Computed values

Within r2SCAN, Zr₄C₃ in C2/m is found to have a shear modulus of elasticity of 114 GPa, a Young's modulus (Y) of 282 GPa, a Poisson's ratio ν of 0.24, a crystal density of 6.38 g/cm³, a hydrostatic bulk modulus of 181 GPa and a universal elastic anisotropy (AU) of 0.08.
Within r2SCAN, CaYPS in R3m is found to have a shear modulus of elasticity of 50.2 GPa, a Young's modulus (Y) of 122 GPa, a Poisson's ratio ν of 0.21, a crystal density of 3.42 g/cm³, a hydrostatic bulk modulus of 70.5 GPa and a universal elastic anisotropy (AU) of 0.16.
palladium(II) sulfate in C2/c was studied in r2SCAN, where its shear modulus of elasticity equals 12.5 GPa, its Young's modulus (Y) equals 32.4 GPa, its Poisson's ratio ν equals 0.29, its crystal density equals 3.94 g/cm³, its hydrostatic bulk modulus equals 18.2 GPa and its universal elastic anisotropy (AU) equals 25.
Within r2SCAN, Li₂BeCl₄ in Pnma is found to have a shear modulus of elasticity of 15.9 GPa, a Young's modulus (Y) of 39.7 GPa, a Poisson's ratio ν of 0.25, a crystal density of 2.07 g/cm³, a hydrostatic bulk modulus of 25.9 GPa and a universal elastic anisotropy (AU) of 0.32.
Within r2SCAN, TiIrPtAl in I4̄m2 is found to have a shear modulus of elasticity of 104 GPa, a Young's modulus (Y) of 273 GPa, a Poisson's ratio ν of 0.31, a crystal density of 13.2 g/cm³, a hydrostatic bulk modulus of 234 GPa and a universal elastic anisotropy (AU) of 0.82.
Ca₄Ni₄Ga in C2/m was studied in r2SCAN, where its shear modulus of elasticity equals 28.7 GPa, its Young's modulus (Y) equals 73.9 GPa, its Poisson's ratio ν equals 0.29, its crystal density equals 4.24 g/cm³, its hydrostatic bulk modulus equals 56.5 GPa and its universal elastic anisotropy (AU) equals 0.22.
Ta₂Ir₂GaSb in I4̄2d was studied in r2SCAN, where its shear modulus of elasticity equals 82.7 GPa, its Young's modulus (Y) equals 218 GPa, its Poisson's ratio ν equals 0.32, its crystal density equals 13.7 g/cm³, its hydrostatic bulk modulus equals 202 GPa and its universal elastic anisotropy (AU) equals 0.15.
neodymium orthophosphate in P6₂22 was studied in r2SCAN, where its shear modulus of elasticity equals 54.5 GPa, its Young's modulus (Y) equals 139 GPa, its Poisson's ratio ν equals 0.28, its crystal density equals 4.26 g/cm³, its hydrostatic bulk modulus equals 105 GPa and its universal elastic anisotropy (AU) equals 0.35. In the lab, NdPO4 (P21/c) shows a shear modulus of 61 GPa (polycrystal), a Young's modulus of 157 GPa (polycrystal) and a bulk modulus of 127 GPa (polycrystal). In the lab, NdPO4 (monazite, P21/c) shows a density of 5.43 g/cm³ (natural mineral, calculated from cell).